formula; space group; system; method; volume [Å³/atom]; observed
PbSnO2; R3m; ε_biax = -3% in the (0001) plane; PBE; 18.4; -
Sc5GaN6; C2/m; -; PET-MAD-S 1.6+D3(BJ) (machine-learned potential); 10.9; -
rock-salt AgCl; Fm-3m; +1.5% uniaxial strain along [001]; LDA; 19.6; unstrained AgCl (Fm-3m): volume 21.33 Å³/atom (diffraction)
SrSc2SnO6; R32; -; SevenNet-0 (machine-learned potential); 13.4; -
TiMg; P4/mmm; -; PBE; 19.5; -
Mn2P2O7; C2/m; input structure in space group C2/m; MACE-MPA-0 (machine-learned potential); 12.0; volume 11.45 Å³/atom (diffraction)
rock-salt YN; Fm-3m; -; PBE; 14.9; volume 14.50 Å³/atom (diffraction)
rhombohedral Sb2Se3; R-3m; -; PBE+D3; 27.3; Sb2Se3 (Pnma): volume 27.09 Å³/atom (diffraction)